Simulation summary

## MnF₂ (manganese(II) fluoride) [P3̄m1]
r²SCAN+rVV10 results
cell volume per atom: 12.8 A^3/atom
observed: MnF2 (P42/mnm): volume = 13.11 Å³/atom (diffraction)